* GaVO4 in Fd-3m: r²SCAN atomic volume 11.5 Å3/atom
* GeSi11 in P3m1, trigonal: r²SCAN m_h* (harmonic average over directions) 0.245 mₑ
* NaGeAs in P3m1: r²SCAN heat of formation -0.35 eV per atom
* copper mercury aluminum selenide (CuHg2AlSe4) in I-42m, tetragonal: r²SCAN atomic volume 25.3 Å3/atom
* Rb2MoO2S2 in C2/c, monoclinic: HSE06 frequency of the lowest Γ-point optical mode (negative values denote imaginary frequencies) 34.06 1/cm
* magnesium zinc oxide (MgZn5O6) in P-3m1, trigonal, pressurized to 6 GPa: HSE06 calculated energy band gap 3.29 eV
* MgSO4 in I-4, tetragonal, under uniaxial strain of -0.5% in the [001] direction: B1WC calculated smallest direct gap 7.446 eV, E(ε) − E(0) 0.026 meV per atom, uniaxial stress (tension positive) -0.096 GPa
* strontium tin telluride (Sr4SnTe5) in I4/mmm, tetragonal: DSH calculated energy band gap 1.38 eV
* C2Si3 in Cm, monoclinic: HSE06 calculated energy band gap 0.00 eV
* BiSbTe3 in Cm, monoclinic: LDA Hill-averaged shear modulus G_H 18.90 GPa, VRH-averaged elastic modulus E 48.45 GPa, ω_max(Γ) of the simulation cell 158.6 1/cm, ν_VRH 0.282
* calcium aluminum arsenide (CaAl2As2) in R-3m, rhombohedral: HSE06 calculated smallest direct gap 1.624 eV, m_h* (harmonic average over directions) 0.191 mₑ
* ordered In0.25Al0.5Ga0.25As0.5Sb0.5 in Pm, monoclinic: LMBJ average electron effective mass 0.12 mₑ
* tungstenite (WS2) in P6_3/mmc, hexagonal, +1% (0001) biaxial strain: PET-OMAD-S+D3(BJ) (machine-learned potential) atomic volume 16.8 Å3/atom [lab value: unstrained WS2 (P63/mmc): volume = 17.68 Å³/atom (diffraction)]
* lithium iridium sulfide (LiIrS2) in P-3m1, trigonal: PBEsol elastic stiffness coefficient c13 38.67 GPa, elastic stiffness coefficient c33 88.84 GPa, elastic stiffness coefficient c44 31.19 GPa, ν_VRH 0.262, speed of sound (longitudinal, polycrystalline) 4.459 km/s, polycrystalline transverse sound velocity 2.532 km/s
* ordered MgS0.5Se0.5 in R-3m, rhombohedral: PBEsol+D3(BJ) atomic volume 18.1 Å3/atom
* Ni3Sn4 intermetallic in C2/m, monoclinic: r²SCAN lattice parameter a 12.18 Å, cell length b 4.059 Å, lattice parameter c 5.202 Å, crystal density 8.707 g cm⁻³, mean nearest-neighbour distance 2.584 Å, conventional unit cell angle β 105.1 deg [lab value: a = 12.214, b = 4.06, c = 5.219 Å (diffraction, on the paper's own axes), density = 8.65 g/cm³ (298 K)]
* Ba2CuAl in R3m: LDA heat of formation -0.09 eV per atom
* SrCaCuGa in R3m: PBEsol θ_D from the mean sound velocity 186.5 K
* ordered Ga0.5Al0.5As0.25P0.5Sb0.25 in Cmm2, orthorhombic: LDA mixing energy relative to Ga2Al2As3Sb and Ga2Al2P3Sb in the Cmm2 structure 2.820 meV per atom
* 10H-SiC in P3m1, trigonal, ε_biax = +1% in the (10-10) plane, all other strains zero: PET-OMat-S (machine-learned potential) E(ε) − E(0) 3.574 meV per atom, mean in-plane stress σ_∥ (positive = tensile) 5.317 GPa
* V8Rh intermetallic in I4/mmm, tetragonal, under uniaxial strain of -1.2% in the [001] direction: HSEsol DOS within ~0.2 eV of E_F 0.829 states/eV per atom, E(ε) − E(0) 1.908 meV per atom, uniaxial stress (tension positive) -3.033 GPa
* WRuAg2 intermetallic in I-4m2, tetragonal: r²SCAN (remark: without LO-TO splitting) maximum zone-center phonon frequency (no LO-TO splitting) 209 1/cm
* KCdI2Br in P4/mmm, tetragonal: HSE06 calculated energy band gap 0.91 eV
* Si2CN4 in Aea2, +2.4% uniaxial strain along [100]: PBEsol calculated smallest direct gap 4.361 eV